Simulation summary

Within r2SCAN+U, MnVSbO6 (No. 14) is found to have a bulk modulus B of 122 GPa. Within DFT (r2SCAN), AgC3N4H2 (No. 33) (remark: without LO-TO splitting) is found to have a maximum zone-center phonon frequency (no LO-TO splitting) of 3230 cm⁻¹. Within DFT (r2SCAN), CuZnGaSe3 (No. 8) is found to have a bulk modulus B of 67 GPa. Within r2SCAN+rVV10, Ag2SiTe2Se (No. 36) is found to have a volume of 27.9 Å³/atom. La2B8O15 (No. 13) was studied in DFT (r2SCAN), where its magnetic moment equals 0.00 μ_B/atom. Within r2SCAN+rVV10, TaS2 (tantalum disulfide) (No. 187) is found to have a D_calc of 6.94 g/cm³, a formation energy ΔEcp relative to the most competing phases of -12 meV atom⁻¹ and an electronic DOS g(EF) of 0.58 per eV per atom. When TaS2 (β, hexagonal) is measured, the density is 7.05 g/cm³. Within DFT (r2SCAN), V2GeC (No. 194) is found to have a r2SCAN resistivity of a square wire of width 8 nm at 300 K of 43.0 μΩ cm. Fe4Co8Ga3Ge (R-3m) was studied in r2SCAN+DMFT at 600 K with a fixed double counting, paramagnetic, with an assumed rate for phonons, where its electrical resistivity at 600 K from dynamical mean-field theory equals 195 μΩ cm and its S(600 K) from paramagnetic DMFT equals -25 uV/K. Within AMSET without the carriers' screening of phonons (r2SCAN's bands fitted to HSE06's, with spin-orbit coupling), AgCuZnSiSe4 (No. 82) is found to have a relative contribution of polar optical phonons to hole scattering in the pure crystal at 300 K of 98 %, a p-type power factor anisotropy at 300 K (AMSET, best-axis peak over worst-axis value at the same doping) of 1.4, an AMSET best-axis power factor S²σ at optimal hole doping at 300 K of 9.2 μW/(cm K²), a hole conductivity σp from AMSET (10¹⁹ holes/cm³, 300 K) of 63 S/cm and an AMSET carrier mobility at a p-type doping level of 10¹⁹ cm⁻³ and T = 300 K of 39 cm²/(V s). Within Boltzmann equation in r2SCAN+rVV10, Tl2Cu2SnTe4 (Fmm2) is found to have a mean phonon Γ/ω (r2SCAN+vdW, 300 K) of 10.5 %. MgCoF6 (No. 148) was studied in hybrid DFT (HSE06), where its theoretical band gap Eg equals 3.06 eV. Within r2SCAN's bands fitted to HSE06's (with spin-orbit coupling), monoclinic bismuth scandate is found to have an input bandgap (HSE06+SOC) of 3.57 eV. Ba3Lu4O9 (No. 146) was studied in r2SCAN0, where its volume equals 16.1 Å³/atom. When it is measured, the volume is 16.24 Å³/atom (diffraction). chalcopyrite BeSiAs2 was studied in AMSET without the carriers' screening of phonons (r2SCAN's bands fitted to HSE06's, with spin-orbit coupling), where its AMSET-calculated hole mobility μh at 600 K equals 195 cm²/(V s), its p-type PF_max (AMSET, 600 K) equals 44.4 μW/(cm K²), its S (AMSET, p = 10¹⁹ cm⁻³, T = 600 K) equals 373 uV/K, its dimensionless figure of merit at 600 K, optimized over hole concentration, for an assumed phonon thermal conductivity equals 1.20, its AMSET hole mobility along the second-best axis at 600 K equals 195 cm²/(V s) and its inverse hole lifetime due to polar phonons in the impurity-free crystal at 600 K equals 16.9 per ps. GaAlSe2 (No. 187) was studied in r2SCAN+rVV10, where its modulus of rigidity equals 19 GPa and its tensile modulus equals 48 GPa. Ti5Mo3 (No. 25) was studied in r2SCAN+rVV10, where its modulus of rigidity equals 26 GPa and its tensile modulus equals 73 GPa.